Compound & Symmetry & System & experimental value & Functional & Remark & Result \\
\hline
LuCu6Ta7O22 & C2 & (20-1) surface & - & r2SCAN+U & may be polar & surface formation energy 0.97 J/m2 \\
V3(O2)F13 & C2 & - & - & r2SCAN+U+rVV10 & - & mean atomic volume 14.9 Å3/atom \\
Al$_6$Co$_5$Fe$_5$Si$_4$ & I$\bar{4}$, #82 & - & - & GGA-PBEsol & - & minimum eigenvalue of the electron-phonon resistivity tensor ρ$_e$-ph at 300 K 3.24 μΩ·cm; resistivity anisotropy ρ$_{max}$/ρ$_{min}$ 1.01; phonon contribution to the electrical resistivity at 77 K (Ziman formula) 0.20 μΩ·cm; relative temperature coefficient of the electron-phonon resistivity, d(ln ρ)/dT, at 300 K 0.445 % per K; Drude transport lifetime τ$_{tr}$ at T = 300 K 138.4 fs; plasma frequency (PBEsol) 3.30 eV \\
BiNb$_7$(001) surface & P4/nmm, #129 & - & - & r²SCAN & - & surface formation energy 0.13 J/m2 \\
MnGeB$_2$O$_6$ & P312, #149 & temperature: 300 & - & Boltzmann equation in PET-MAD, on a structure that the potential relaxed and DFT didn't & - & mean lattice thermal conductivity κ$_L$ at 300 K (BTE, machine learning potential) 16.79 W/(m K); lattice thermal conductivity along the most conductive direction at 300 K from the Boltzmann transport equation with a machine-learned potential 17.87 W/(m K); Boltzmann-transport lattice thermal conductivity κ$_l$ along the poorest-conducting direction at 300 K from a machine-learned force field 14.61 W/(m K); lattice thermal conductivity anisotropy ratio κ$_{max}$/κ$_{min}$ at 300 K (BTE, machine-learned potential) 1.22; directionally averaged lattice thermal conductivity κ$_L$ of the isotopically pure crystal at 300 K from the phonon BTE with an ML potential 17.14 W/(m K); mean frequency-normalised phonon linewidth at 300 K from MLIP-based Boltzmann transport 1.03 % \\
LiVN2 & I-42d & (213) surface & - & r²SCAN & may be polar & surface formation energy 1.93 J/m2 \\
Mn2ZnAl6Sb6Te3 & P31m & - & - & r2SCAN+rVV10 & - & mass per unit volume 4.55 g/cm^3; cohesive energy 3.39 eV per atom \\
PtYAsO$_6$ & P312, #149 & temperature: 300 & - & Boltzmann equation in PET-MAD, on a structure that the potential relaxed and DFT didn't & - & mean lattice thermal conductivity κ$_L$ at 300 K (BTE, machine learning potential) 14.81 W/(m K); lattice thermal conductivity along the most conductive direction at 300 K from the Boltzmann transport equation with a machine-learned potential 17.72 W/(m K); Boltzmann-transport lattice thermal conductivity κ$_l$ along the poorest-conducting direction at 300 K from a machine-learned force field 8.99 W/(m K); lattice thermal conductivity anisotropy ratio κ$_{max}$/κ$_{min}$ at 300 K (BTE, machine-learned potential) 1.97; directionally averaged lattice thermal conductivity κ$_L$ of the isotopically pure crystal at 300 K from the phonon BTE with an ML potential 14.86 W/(m K); mean frequency-normalised phonon linewidth at 300 K from MLIP-based Boltzmann transport 0.75 % \\
low-temperature tetragonal NiLa$_2$O$_4$ & - & - & - & r2SCAN+DMFT at 600 K with no U on the anions, paramagnetic, at long wavelengths & - & long-wavelength refractive index from DMFT 2.19 \\
NdTh₄As₅ & #87 & - & - & r2SCAN+rVV10 & - & mean atomic volume 27.0 Å3/atom \\
Zn$_5$CuPd$_3$(109) surface & I4mm, #107 & - & - & r²SCAN & - & surface formation energy 1.33 J/m2 \\
PbSb2O6-type calcium metaantimonate & - & carriers: electrons & - & a model fitted to full electron-phonon transport (PBEsol, on bands fitted to HSE06's) & - & maximum n-type power factor (direction-averaged, from a model fitted to full matrix elements) 2.6 μW/(cm K²) \\
Sc$_2$SbTe & P4/mmm, #123 & - & - & r2SCAN+rVV10 & - & calculated band gap E$_g$ 0.00 eV \\
Hf$_2$LuCaN$_4$(0001) surface & R$\bar{3}$m, #166 & - & - & r²SCAN & - & electron work function 3.34 eV \\
Be$_6$NiCo & P4/mmm, #123 & - & - & r²SCAN & - & largest site-resolved magnetic moment 0.92 μ_B; magnetisation μ$_{0M}$ 0.00 T; magnitude of the spin polarization at the Fermi level 0.00 %; energy advantage of parallel spin alignment over the best alternative arrangement -27 meV per magnetic atom \\
rutile-type rhenium dioxide & - & - & - & r²SCAN & - & minimum plasma energy over polarizations 3.80 eV; intermediate principal plasma energy normalized to the largest 0.51; fraction of incident solar radiation absorbed by a flat surface 41 %; daylight transmittance at a film thickness of 20 nm 21 % \\
Cu2MgGeTe4 & I-42m & - & - & r2SCAN's bands fitted to HSE06's (with spin-orbit coupling) & - & HSE06+SOC band gap of the bands used 0.71 eV \\
Au$_3$Ag$_3$Ge$_{10}$P$_{12}$ & C2, #5 & - & - & r2SCAN+rVV10 & - & formation energy -0.06 eV per atom \\
lutetium nickelate perovskite & P2$_1$/c, #14 & - & ordered moment 1.4 μB (monoclinic P21/n, for Ni, larger-moment Ni site, charge-ordered) & r2SCAN+U & - & largest site-resolved magnetic moment 1.49 μ_B; magnetisation μ$_{0M}$ 0.23 T; energy advantage of parallel spin alignment over the best alternative arrangement 24 meV per magnetic atom \\
monoclinic ferric phosphate & - & - & - & HSE & without scattering by spins & a-axis lattice thermal conductivity at 300 K (BTE, HSE06) 1.96 W/(m K); κ$_{lat}$ along the b axis at 300 K from the phonon Boltzmann equation in HSE06 1.80 W/(m K); c-axis κ$_l$ at T = 300 K obtained by solving the BTE at the HSE06 level 1.94 W/(m K); directionally averaged lattice thermal conductivity κ$_L$ of the isotopically pure crystal at 300 K from the HSE06 phonon BTE 1.81 W/(m K); lattice contribution to the thermal conductivity at 300 K, maximum over all directions (Boltzmann transport, HSE06) 2.09 W/(m K) \\
Ga$_3$NaN$_3$H(0001) surface & P3m1, #156 & - & - & r²SCAN & may be polar & surface formation energy 0.97 J/m2 \\
Cr$_3$Cs$_2$Te$_4$ & C2/c, #15 & - & - & r²SCAN & - & formation energy -0.70 eV per atom \\
Mg$_2$CaAsP & P3m1, #156 & - & - & r²SCAN & - & clamped-ion permittivity ε$_∞$ computed with the r2SCAN functional 7.35 \\
nitrosonium tetrafluoroborate & P2$_1$2$_1$2$_1$, #19 & - & - & r2SCAN+D3 & - & calculated band gap E$_g$ 3.27 eV \\
Rh$_3$Mg$_2$Dy & P$\bar{3}$m1, #164 & - & - & r²SCAN & - & mass per unit volume 8.80 g/cm^3; density of states at the Fermi energy 0.444 per eV per atom \\
ordered ScSe$_{0.5}$S$_{0.5}$ & P6$_3$/mmc, #194 & - & - & r²SCAN & - & magnetic moment 0.00 μ_B/atom \\
MgZn2O3 & P3m1 & (10-11) surface & - & r²SCAN & may be polar & surface formation energy 1.57 J/m2 \\
lithium chloride & F$\bar{4}$3m, #216 & - & LiCl (Fm-3m): density 2.068 g/cm³ (single crystal, 295 K), cohesive energy 3.4 eV per atom & r²SCAN & - & mass per unit volume 1.72 g/cm^3; decomposition energy ΔE$_d$ (compound minus competing phases) 6 meV/atom; cohesive energy 3.50 eV per atom \\
AlCu$_3$Li$_8$Si$_4$ & P$\bar{4}$3m, #215 & - & - & r2SCAN, for the best-conducting or the mean polarisation & - & lowest plasmon energy for the electric field along the most conductive direction or averaged over directions 1.67 eV \\
Ti$_2$Ac$_2$O$_7$ & Pnma, #62 & - & - & r2SCAN with the gap of HSE06, with independent particles & - & imaginary refractive index k of the film at 193 nm 1.18; Re(ñ) of the film at 193 nm 2.22 \\
Al$_3$RuMn & P3m1, #156 & - & - & r²SCAN & - & largest site-resolved magnetic moment 3.62 μ_B; magnetisation μ$_{0M}$ 0.58 T; magnitude of the spin polarization at the Fermi level 1 %; energy advantage of parallel spin alignment over the best alternative arrangement 17 meV per magnetic atom \\
vanadium diboride & I4$_1$/amd, #141 & - & VB2 (P6/mmm): formation enthalpy -212 kJ/mol (at 298 K, by solute-solvent drop calorimetry) & r²SCAN & - & formation energy -0.76 eV per atom \\